C5H4BrClCuN (P21/c): theory against experiment

Volume. Calculations give 12.77 Å³/atom with r2SCAN+rVV10. In the lab it is 13.63 Å³/atom (298 K, diffraction).